First-principles data

## bismuth oxytelluride (Bi2O2Te) [I4/mmm], Y atom occupying a Bi lattice site (Y_Bi), sublattice concentration 1/10
HSE12s results
density of states within about 0.4 eV of the Fermi energy: 0.014 states/eV per atom

## rubidium indium sulfide RbIn5S8 [C2/m], Cl atom occupying a S lattice site (Cl_S) (site 4 of 4), sublattice concentration 1/16
PBEsol results
ΔE_sub: -0.14 eV

## MgPbSn2Te4 [P2/m], Bi substituting for Sn (site 1 of 2), 1 in 8
r²SCAN results
remark: doubtful: the k-mesh, or the interpolation on it, may be too coarse
mean dopant–neighbour distance over the 6 closest atoms: 3.250 Å

## InGa2P2As [P3m1], neutral Ga vacancy (site 3 of 4), 36-atom cell
LDA results
calculated energy separation between the highest filled and lowest empty states: 0.000 eV

## Nb3CN2 [R32]
HSE06 results
density of states within about 0.4 eV of the Fermi energy: 0.289 states/eV per atom

## Ta4SnC2P, film, in (11-20) orientation,, approximately 8 Å thick, indexed in the ordered unit cell, with Al on the outermost Sn sites
HSE06 results
density of states within about 0.2 eV of the Fermi energy: 0.453 states/eV per atom

## Ru-Bi-Pb compound Ru4Bi7Pb [Cm]
r²SCAN results
calculated density: 11.89 g/cc
average nearest-neighbor distance: 2.726 Å
cell length a: 12.51 Å
b: 6.672 Å
unit-cell edge length c: 9.340 Å
angle β between the conventional lattice vectors a and c: 132.0 degrees

## lithium copper tantalum sulfide LiCu2TaS4 [P-42m]
r²SCAN results
remark: doubtful
orientationally averaged effective hole mass (harmonic average): 0.985 m0

## platinum palladium silicide Pt2PdSi4 [R-3m], Ir atom occupying a Pt lattice site (Ir_Pt), sublattice concentration 1/8
PBEsol results
density of states within about 0.4 eV of the Fermi energy: 0.329 states/eV per atom

## scandium sulfide Sc3S2 [R-3c], (0001) face, 8.8 Å slab
HSE06 results
density of states within about 0.2 eV of the Fermi energy: 0.806 states/eV per atom

## Mo-Fe-Ir compound MoFeIr6 [P4/mmm], W atom occupying a Mo lattice site (W_Mo), sublattice concentration 1/4
PBEsol results
remark: not the ground state
density of states within about 0.4 eV of the Fermi energy: 0.859 states/eV per atom
spin polarisation of the electronic states near the Fermi level: 0.82 %
cell spin magnetic moment: 13.47 μB
highest spin moment of any atom: 2.812 μB

## magnesium platinum antimonide Mg2Pt5Sb [Pbam], As atom occupying a Sb lattice site (As_Sb), sublattice concentration 1/4
SG4 results
density of states within about 0.4 eV of the Fermi energy: 0.360 states/eV per atom

## Pd-Cu compound Pd7Cu5 [C2/m]
MEAM (force field) results
remark: without LO-TO splitting
ω_max(Γ): 215 cm⁻¹

## Ti-Pt-Cu-Al compound TiPt2CuAl2 [P2/m], (110) face, 3.8 Å slab
PBEsol results
surface energy γ: 1.37 J/m2

## FePt2 [I4/mmm]
PBEsol+DMFT results
calculated band gap: 0.00 eV

## Sc2TiMnSi2 [P-4m2], (001) surface, 14.1 Å film
r²SCAN results
remark: doubtful
net magnetic moment μ: 0.23 μB/atom

## LaYSeS [R3m], (11-20) face, 16.1 Å slab
r²SCAN results
surface energy γ: 1.07 J/m2

## tin mercury selenide SnHg3Se4 [I-42m], (100) face, 12.5 Å slab
WC results
electron affinity χ: 4.34 eV

## Ga3Al2N3P2 [R3m]
PBEsol results
E_form: -0.44 eV atom⁻¹

## Mg2SeTe [I-42d], (110) face, 8.8 Å slab
r²SCAN results
electron affinity χ: 3.04 eV

## Sc4CN [P2/m], neutral N vacancy (V_N), 24-atom supercell
r²SCAN results
mean outward relaxation of the nearest neighbours around the defect: 0.092 Å
largest displacement of a host atom: 0.106 Å

## ThNAt [P4/nmm], C substituting for N, 1 in 8
v2-sregTM results
cell spin magnetic moment: 1.014 μB
highest spin moment of any atom: 0.270 μB

## Mg-La-Zn compound MgLa4Zn [P4/mmm], Al atom occupying a Mg lattice site (Al_Mg), sublattice concentration 1/4
MS0 results
density of states within about 0.4 eV of the Fermi energy: 1.156 states/eV per atom

## ferroelectric lithium tantalate [R3c], Ba atom occupying a Ta lattice site (Ba_Ta), sublattice concentration 1/8
mTASK results
calculated maximum gap around the Fermi energy: 2.515 eV
calculated energy separation between the highest filled and lowest empty states: 1.768 eV
measured: undoped LiTaO3 (R3c): band gap 4.5 eV (UV absorption edge)